Calculated properties

Task: estimate the HISS result for LaAuCuGa2 (space group Cmme).
Answer: DOS within ~0.4 eV of EF 0.418 states/eV per atom

Q: What does r2SCAN give for Sc4Li3AgSe8 (space group No. 82)?
A: The formation enthalpy is -1.65 eV/atom.

Q: What does vdW-DF3-opt2 give for an ordered Ba0.75Ca0.25(11-20) slab (space group No. 187) (thickness t = 8.4 Å) (remark: doubtful: a label or description may not fit the structure that was computed)?
A: The DOS within ~0.2 eV of EF is 1.605 states/eV per atom.

Task: estimate the PBEsol+DMFT result for Ba3Ru2NiO9 (space group No. 164) (remark: not the ground state).
Answer: largest paramagnetic-state d-shell local moment at long times 2.301 μ_B and largest equal-time local magnetic moment of any d shell 2.635 μ_B

Q: What does SevenNet-0 (machine-learned potential) give for ZnCu (space group No. 227)?
A: The polycrystalline longitudinal elastic wave velocity vl is 3.951 km s⁻¹, the S-wave velocity of the polycrystalline material is 1.403 km s⁻¹ and the θD from elastic constants is 201.2 K.
Measurements on ZnCu (Pm-3m) find a Debye temperature of 299 K.

Q: What does r2SCAN give for BaB2HfO6 (space group No. 148)?
A: The theoretical largest spacing between adjacent energy levels near the Fermi level is 5.398 eV and the theoretical energy separation between the highest filled and lowest empty states is 5.398 eV.

Q: What does HSE06 give for Ga5Al3As7Sb (space group Pm)?
A: The theoretical largest spacing between adjacent energy levels near the Fermi level is 1.168 eV and the theoretical energy separation between the highest filled and lowest empty states is 1.168 eV.

Task: estimate the MS1 result for the (311) surface of Cr (space group Im-3m) (5.5 Å film).
Answer: theoretical VBM–CBM gap 0.00 eV
In experiments on bulk Cr (Im-3m), the band gap is 0 eV (a metal, no gap).

Q: What does r2SCAN give for a (100) film of BaCoNiP2 (about 8 Å thick, with Ca for the outermost Ba)?
A: The workfunction is 4.19 eV.

Q: What does PBEsol give for an Al2BP3(100) slab (space group No. 44) (thickness t = 7.2 Å)?
A: The surface energy is 0.96 J m⁻².

Q: What does HSE06 give for In4AlN2As3 (space group No. 8)?
A: The DOS within ~0.4 eV of EF is 0.081 states/eV per atom.

Task: estimate the r2SCAN+D3(BJ)-ATM result for Cu on the Zn site (site 2 of 7) in ordered Mg0.125Zn0.875S0.5Se0.5 (space group No. 1) (1 out of 14) (remark: doubtful).
Answer: total magnetic moment per cell 0.282 μ_B and highest spin magnetic moment among all atomic sites 0.104 μ_B

Q: What does r2SCAN+D3(BJ) give for Se on the Te site (site 5 of 5) in La2Te5 (space group No. 11) (1 out of 20)?
A: The ΔE_sub is 0.14 eV.

Q: What does r2SCAN give for a neutral missing O atom (site 3 of 6) in ordered Hf0.75Zr0.25O2 (space group No. 25) (24-atom supercell, elemental reference states)?
A: The defect formation enthalpy ΔHf is 6.66 eV.

Task: estimate the PBEsol result for a neutral interstitial O atom in PtPd14Cu (space group No. 38) (48-atom supercell, elemental reference states).
Answer: defect formation enthalpy ΔHf 1.01 eV

Task: estimate the rev-vdW-DF2 result for the (11-20) surface of Rh2Co3Ni (space group P3m1) (7.7 Å film).
Answer: workfunction 4.76 eV